Simulation summary

DFT (PBE) gives Ta2V3Si (No. 194) a unit-cell edge length a of 4.945 Å and a unit-cell parameter c of 8.371 Å.
rev-vdW-DF2 gives AlB2As3 (Cmcm) a computed band-gap energy of 0.37 eV.
EAM (force field) predicts that TiWCo4 (F-43m) (+1.5% biaxial strain in the (111) plane) has a volume of 13.2 A^3/atom.
MACE-MPA-0 (machine-learned potential) gives AgIn4 (No. 68) a lowest zone-center optical phonon frequency (negative if imaginary) of 26.71 1/cm.
Experiment gives LaNbO4 (C2/c) a highest zone-centre phonon of 803 cm⁻¹ (at room temperature, by Raman spectroscopy, on a polycrystal). DFT (PBE) gives LaNbO4 (No. 115) (on the lattice of YNbO4) (remark: without LO-TO splitting) a maximum zone-center phonon frequency (no LO-TO splitting) of 700 1/cm.
In experiments on AlCu (body-centered orthorhombic), the band gap is 0 eV (metallic, no gap). r2SCAN+rVV10 gives AlCu (No. 123) a computed band-gap energy of 0.00 eV.
PET-MAD-S 1.6+D3(BJ) (machine-learned potential) predicts that ordered Sc0.8In0.2N (No. 166) (+2.4% biaxial strain in the (0001) plane) has a volume of 11.8 A^3/atom.
DFT-LDA gives BaCaF2Cl2 (P4mm) (-0.8% uniaxial strain along [001]) a lowest zone-center optical phonon frequency (negative if imaginary) of 103.9 1/cm, a mean electronic dielectric constant ε_∞ of 3.231, a n_avg (long-wavelength limit, mean over directions) of 1.798 and a birefringence n_∥ − n_⊥ relative to the optic axis of -0.019.
SevenNet-0 (machine-learned potential) gives Hf2ZrMoC4 (No. 12) (+4.5% shear strain between [100] and [010]) a strain energy per atom of 13.51 meV atom⁻¹ and a shearing stress (τ) of 8.002 GPa.
DFT (PBE) predicts that monoclinic SrC2 (-3% uniaxial strain along [001], other dimensions held) has a computed band-gap energy of 2.13 eV.
r2SCAN meta-GGA gives ScAlO3 (No. 155) a formation energy from the elements of -3.53 eV atom⁻¹.
PET-OMat-S (machine-learned potential) gives Cu2PbPAs (No. 99) a volume of 21.2 A^3/atom.
DFT (PBEsol) predicts that Ti3Mo2N5 (No. 166) has a formation energy from the elements of -1.32 eV atom⁻¹.
DFT (PBEsol) predicts that HfAu3 (No. 166) has a volume of 17.9 A^3/atom.
HSE06 hybrid DFT predicts that AlSc4InN6 (No. 12) has a computed band-gap energy of 2.09 eV.
In the lab, Ta (Im-3m) shows a plasma energy of 7.2 eV (295 K, Drude fit). DFT-LDA predicts that Ta (No. 229) has a density of states within about 0.2 eV of the Fermi energy of 1.263 states/eV per atom, an average Fermi velocity of 6.435 10⁵ m/s, a direction-averaged Drude plasma frequency of 9.504 eV and a ⟨ρλ⟩ (orientational average) of 3.986 10⁻¹⁶ Ω m².
r2SCAN meta-GGA gives MgZnGeSb2 (No. 187) a density of states within about 0.2 eV of the Fermi energy of 0.349 states/eV per atom.
DFT (PBE) predicts that Co3NiSi8 (Pm-3m) (+2.4% uniaxial strain along [001], other dimensions held) has an avg. NN distance r_NN of 2.344 Å, a minimum distance from Co to its nearest neighbors of 2.342 Å and a maximum first-shell bond length around cobalt of 2.345 Å.
DFT (PBEsol) predicts that CdCrTe2 (No. 8) (remark: not the ground state) has a net magnetization of 0.00 Bohr magnetons per atom.
r2SCAN meta-GGA gives CaMg2Bi2 (No. 164) (-0.5% biaxial strain in the (0001) plane) a computed band-gap energy of 1.17 eV.
Tersoff (force field) gives Si9C (Imm2) (+4.5% shear strain between [001] and [010]) a strain energy per atom of 9.086 meV atom⁻¹ and a shearing stress (τ) of 3.659 GPa.
MACE-MPA-0 (machine-learned potential) gives Hf2ZrNbS8 (No. 115) a volume of 20.2 A^3/atom.
revTPSS gives Al3AsSb2 (P3m1) (-3% biaxial strain in the (10-10) plane) a hole eff. mass (directional harmonic avg.) of 0.217 m_0, a strain energy per atom of 18.40 meV atom⁻¹ and a mean in-plane normal stress in the tension-positive convention of -3.652 GPa.
DFT (PBE) gives CdZnSiO4 (Pmma) a formation energy from the elements of -1.66 eV atom⁻¹.
r2SCAN meta-GGA predicts that GaSb (+0.8% uniaxial strain along [001]) has a strain energy per atom of 0.367 meV atom⁻¹ and a uniaxial stress (tension positive) of 0.507 GPa.
r2SCAN meta-GGA gives ZnWO3 (No. 12) an isotropic shear modulus μ (Hill approximation) of 49.09 GPa, a Hill Young's modulus E_H of 134.5 GPa, a Voigt-Reuss-Hill Poisson ratio ν_VRH of 0.370, a longitudinal sound velocity v_l (polycrystalline) of 5.222 km/s, a v_t (polycrystal) of 2.369 km/s and a Debye temperature Θ_D from the average sound velocity of 354.5 K.
r2SCAN+rVV10 predicts that YAlO3 (No. 161) (on the lattice of ScAlO3) has a computed E_g^dir of 5.915 eV.
DFT (PBEsol) predicts that Sr2CaF6 (Immm) has a volume of 15.0 A^3/atom.
optB88-vdW predicts that Co2NiAg (No. 25) has a net magnetization of 0.95 Bohr magnetons per atom.
rVV10 predicts that Bi5SbSe2Te7 (No. 156) (+1% biaxial strain in the (0001) plane, other dimensions held) has a strain energy per atom of 1.905 meV atom⁻¹ and a mean in-plane normal stress in the tension-positive convention of 0.871 GPa.
MACE-MPA-0+D3(BJ) (machine-learned potential) gives SrHgPBr (Pmm2) (+2% uniaxial strain along [010]) a strain energy per atom of 3.130 meV atom⁻¹ and a uniaxial stress (tension positive) of 1.616 GPa.
rigid-ion Morse (force field) predicts that rhombohedral ScCuO2 (+1.2% uniaxial strain along [0001]) has a strain energy per atom of 2.628 meV atom⁻¹ and a uniaxial stress (tension positive) of 5.471 GPa.